Formula & Space group & Case & Functional & V/N [A^3/atom] & expt. \\
\hline
monoclinic Sn2HgNa6 & C2/m & - & DFT-r2SCAN & 28.7 & - \\
monoclinic C4H9N & P21/c & - & r2SCAN+D3(BJ) & 7.5 & volume 8.05 Å³/atom (135 K, diffraction) \\
orthorhombic Ti4Bi2NaRbO12 & Amm2 & - & DFT-HSE06 & 13.5 & - \\
hcp Ru & P63/mmc & - & LAK & 14.1 & volume 13.57 Å³/atom (diffraction) \\
Pb2Y2ZnW2O12 & R-3 & - & MACE-MPA-0+D3(BJ) (machine-learned potential) & 12.9 & - \\
trigonal AgRh3Ir2 & P3m1 & - & PET-OMat-S (machine-learned potential) & 14.8 & - \\
trigonal Sb4S3Se2Te & P3m1 & uniaxial [1-100] strain of +1.5% & BEEF-vdW & 29.3 & - \\
tetragonal Sn4InAu & I-4m2 & - & DFT-r2SCAN & 26.1 & - \\
orthorhombic InB3N4 & Amm2 & - & MS1 & 9.9 & - \\
hexagonal MoGe2 & P6222 & -0.75% (0001) biaxial strain & DFT-HSE06 & 14.7 & unstrained MoGe2 (Pnma): volume 15.65 Å³/atom (diffraction) \\
Zr3GeO8 & I-42m & +1.6% uniaxial strain along [001] & DFT-r2SCAN & 11.1 & unstrained Zr3GeO8 (I-42m): volume 10.91 Å³/atom (diffraction) \\
α-Ga2O3 & - & - & DFT (LDA) & 9.6 & Ga2O3 (C2/m): volume 10.44 Å³/atom (273 K, diffraction) \\
rhombohedral Sc3O & R-3c & - & DFT-r2SCAN & 17.9 & - \\
stannite Cu2ZnGeSe4 & I-42m & +1.5% biaxial strain in the (110) plane & PBE0-1/3 & 22.4 & unstrained Cu2ZnGeSe4 (I-42m): volume 21.73 Å³/atom (diffraction) \\
Pb3HgSe2Te2 & Amm2 & - & DFT-r2SCAN & 32.3 & - \\
tetragonal Ni9Hf2Mg & P4/mmm & +2.4% (001) biaxial strain & PET-OMat-S (machine-learned potential) & 12.8 & - \\